DFT results

| Compound | Space group | Case | lab value | Method | Remark | Result |
|---|---|---|---|---|---|---|
| tetragonal LaOBiTe2 | #129 | - | - | LDA | - | V/N 27.7 Å³/atom |
| trigonal PbSi2C3 | #156 | - | - | revTPSS | - | E_form 0.47 eV per atom |
| cubic AuPd3 | #221 | fixed AuAg3 cell | - | revPBE | - | K0 73 GPa |
| monoclinic BaTiO2S | #6 | - | - | SevenNet-0 (machine-learned potential) | - | E_form -2.60 eV per atom |
| tetragonal ScBN2 | #123 | - | - | PET-MAD-S 1.6 (machine-learned potential) | without LO-TO splitting | maximum zone-center phonon frequency (no LO-TO splitting) 701 cm⁻¹ |
| trigonal Zn7HgS8 | #156 | - | - | LDA | - | hole eff. mass (directional harmonic avg.) 0.402 mₑ |
| rhombohedral MgSiN2 | #166 | - | MgSiN2 (Pna21): smallest direct gap 6.35 eV (film, optical transmittance) | PBE0@PBE | - | calculated lowest direct bandgap 7.111 eV |
| monoclinic Mg2CdO3 | #12 | -1.5% (100) biaxial strain | - | LDA | - | V/N 10.2 Å³/atom |
| rhombohedral Hg2Zn5S6Te | #160 | - | - | PBE+D3 | - | E_form -0.62 eV per atom |
| triclinic TaNb3P4 | #1 | Cm ordered phase | - | PBEsol | - | ΔE relative to the C2 configuration 0.038 meV per atom |
| stannite Cu2MnSnS4 | I-42m | - | - | PET-OMat-S (machine-learned potential) | - | V/N 20.6 Å³/atom |
| trigonal RbAu3O2 | #164 | - | - | r2SCAN+D3(BJ) | - | hole eff. mass (directional harmonic avg.) 0.655 mₑ |
| cubic LaAlO3 | - | uniaxial strain ε = -0.8% along [111] | unstrained LaAlO3 (perovskite, R-3c): band gap 5.6 eV | PW91 | - | calculated lowest direct bandgap 3.590 eV |
| In3AlO6 | R32 | - | - | SevenNet-l3i5 (machine-learned potential) | - | V/N 12.0 Å³/atom |
| rhombohedral InF3 | #167 | under 15 GPa | InF3 (R-3c) at ambient pressure: band gap 8.2 eV | HSE06@PBE | - | calculated lowest direct bandgap 6.593 eV |
| hexagonal W2Mn3Si | #194 | - | - | PBEsol | - | lattice constant a 4.734 Å; cell length c 7.648 Å; mass density 12.54 g/cm^3; average nearest-neighbor distance 2.456 Å; d_min(Si–first shell) 2.375 Å; longest Si–neighbour distance in the first coordination sphere 2.375 Å |
| rhombohedral CdSnO3 | #161 | - | - | PBE | - | average electron effective mass 0.15 mₑ |
| MnI2 | C2/m | -0.8% uniaxial strain along [010] | MnI2 (P-3m1): band gap 4.4 eV (film, 1 layer, scanning tunnelling microscopy and spectroscopy) | SCAN | - | calculated band-gap energy 2.15 eV |
| tetragonal TaIrAl2 | #119 | - | - | LDA | - | Fermi-level density of states 0.572 states/eV per atom; average Fermi velocity 3.501 10⁵ m/s |
| orthorhombic CaCO3 | #40 | under 5 GPa | - | GW (G₀W₀@PBE) | - | calculated lowest direct bandgap 8.275 eV |
| TlAlPAs | R3m | - | - | PET-OMat-S (machine-learned potential) | - | K0 56 GPa |
| tetragonal CuAlCl4 | #112 | uniaxial strain ε = -0.5% along [001] | unstrained CuAlCl4 (Pna21): volume 25.06 Å³/atom (293 K, diffraction) | MACE-MPA-0+D3(BJ) (machine-learned potential) | - | V/N 24.2 Å³/atom |
| orthorhombic MgPd3 | #65 | uniaxial strain ε = -3.6% along [001] | - | PBE | - | V/N 15.4 Å³/atom |
| rhombohedral HgZnSSe | #160 | +1.5% (0001) biaxial strain | - | HSE06@PBE | - | calculated band-gap energy 1.17 eV |
| orthorhombic InNa3O2 | #47 | - | - | PBE | - | V/N 18.0 Å³/atom |
| hexagonal Nb4TiC2N3 | #187 | - | - | MACE-MPA-0 (machine-learned potential) | - | V/N 11.1 Å³/atom |
| zinc blende TaC | - | under +6.75% shear between [001] and [110] | - | PET-MAD-S 1.6 (machine-learned potential) | - | lowest zone-center optical phonon frequency (negative if imaginary) 627.8 cm⁻¹ |
| tetragonal Ba2TiO4 | #139 | - | Ba2TiO4 (P21/c): density 5.3 g/cm³ (pycnometric) | PBEsol | - | mass density 6.047 g/cm^3; average nearest-neighbor distance 2.203 Å; lattice constant a 3.996 Å; cell length c 13.30 Å; average distance from the Ba site to its 9 nearest neighbors 2.794 Å |
| cubic TaAg3 | #221 | - | - | AM05 | - | density of electronic states g(E) within roughly 0.2 eV on either side of the Fermi level 1.783 states/eV per atom |
| tetragonal PtNiAl2 | #123 | under +3.38% shear between [010] and [001] | - | optB88-vdW | without LO-TO splitting | maximum zone-center phonon frequency (no LO-TO splitting) 373 cm⁻¹ |
| trigonal MgCd2Te3 | #156 | uniaxial strain ε = +2.4% along [11-20] | - | HSE06@PBE | - | calculated lowest direct bandgap 1.714 eV |
| HfCoSi | F-43m | - | - | SevenNet-0 (machine-learned potential) | - | K0 167 GPa |